[RS-DDH] cubic SrTiO3 (space group Pm-3m), +3.38% shear strain between [110] and [001]: computed E_g^dir = 3.691 eV [expt.: unstrained SrTiO3 (perovskite, Pm-3m): smallest direct gap = 3.75 eV (ellipsometry)]
[HSE06] zinc-blende indium phosphide (space group F-43m), uniaxially strained by +0.8% along [110]: computed E_g^dir = 1.320 eV [expt.: unstrained InP (zincblende, F-43m): band gap = 1.34 eV (298 K, direct)]
[HISS] CdPb2I6 (space group C2/m), constrained to the MgPb2I6 lattice: computed E_g^dir = 3.419 eV
[HISS] cesium tin bromide (CsSnBr3) (space group I4/mcm): computed E_g^dir = 1.274 eV
[GW (G₀W₀@PBEsol)] ordered Mg0.6Zn0.4O (space group I4/mmm), at p = 12 GPa: computed E_g^dir = 5.676 eV
[B1WC] SiSSe (space group Ima2): computed E_g^dir = 3.840 eV
[MN15-L] Ga2AlNP2 (space group I-4m2): computed E_g^dir = 1.135 eV
[TPSSh] ordered Sc0.5In0.25Al0.25N (space group P4mm), biaxial ε_∥ = +1.5%, (001) plane: computed E_g^dir = 1.148 eV